Calculated properties

* Li4ZrCO6 (C2): r²SCAN volume per atom 10.9 Å3/atom
* monoclinic TaPtSe4 (P2/m, monoclinic): rev-vdW-DF2 formation energy -0.47 eV per atom
* orthorhombic ordered Hf0.75Ti0.25N (Cmmm, orthorhombic): PW91 (remark: doubtful: it includes the strain energy of another functional's geometry) formation energy -1.77 eV per atom
* t-HfO2: GGA-PBEsol (remark: doubtful) Voigt–Reuss–Hill shear modulus 77.92 GPa, polycrystalline Young's modulus (Hill) 207.7 GPa, elastic modulus C11 402.3 GPa, elastic modulus C12 244.9 GPa, elastic modulus C13 70.79 GPa, elastic modulus C33 341.4 GPa; vs experiment: HfO2 (P21/c): shear modulus = 109.2 GPa (powder, sonic resonance at room temperature); HfO2 (monoclinic, P21/c): Young's modulus = 240 GPa (298 K)